Simulation summary

SrPbH2O2ClBr in P3m1 / HSE / volume 19.7 Å³/atom
ordered CdS0.25Se0.5Te0.25 in P4/mmm, P = 1.5 GPa / MACE-MPA-0 (machine-learned potential) / volume 23.8 Å³/atom
Al6C3N2 in R-3m, [1-100] axis strained uniaxially by -0.5% / GAM / volume 11.2 Å³/atom; vs expt.: unstrained Al6C3N2 (R-3m): volume 11.08 Å³/atom (diffraction)
Zr4CoNi in I422 / EAM (force field) / volume 18.0 Å³/atom
SnCdGePAs in P1 / GGA-PBEsol / volume 23.5 Å³/atom
δ-Pd2Al3 in P-3m1 / TM / volume 15.8 Å³/atom
AlCd2LiTe4 in I-42m / HSE / volume 32.6 Å³/atom
GaTi3C in Pm-3m / r2SCAN+SOC / volume 14.3 Å³/atom
Ga2Zn2YNa in P-3m1 / SevenNet-l3i5 (machine-learned potential) / volume 21.5 Å³/atom
CsLuCdS3 in Cmcm / r²SCAN / volume 28.3 Å³/atom
LaAgRb2Cl6 in Fm-3m, (110) in-plane biaxial strain of +1.5% / GGA-PBEsol / volume 31.5 Å³/atom
CdBe2Te3 in I4/mmm / r²SCAN / volume 23.0 Å³/atom
AlGa5N3As3 in P3m1 / GGA-PBEsol / volume 16.4 Å³/atom
ordered CdS0.125Se0.25Te0.625 in Pmm2 / r²SCAN / volume 32.3 Å³/atom
MgLa2CoCu in P4/mmm / GGA-PBEsol / volume 25.1 Å³/atom
Hg3RbK2Bi2 in P3m1 / GGA-PBEsol / volume 35.0 Å³/atom
Cs3RhF6 in C2/m, -1% uniaxial strain along [010] / SevenNet-0 (machine-learned potential) / volume 22.2 Å³/atom
Ga4Ni8Ti2ScZr in I4/mmm / PET-OMat-S (machine-learned potential) / volume 13.4 Å³/atom
Hf8Si in I4/mmm / r2SCAN+SOC / volume 20.8 Å³/atom
InCuPdZr in F-43m / r²SCAN / volume 17.1 Å³/atom
ordered Ga2S0.5Te2.5 in C2/m / r²SCAN (remark: doubtful: this method may have relaxed the cell to another structure than the given one) / volume 26.7 Å³/atom
PtCoSi4 in P4/mmm / LAK / volume 14.2 Å³/atom
CaNiCl4 in I4/mcm / MACE-MPA-0 (machine-learned potential) / volume 23.4 Å³/atom
Fe3PtNi4 in C2/m, -3% biaxial strain in the (010) plane / GGA-PBEsol / volume 11.1 Å³/atom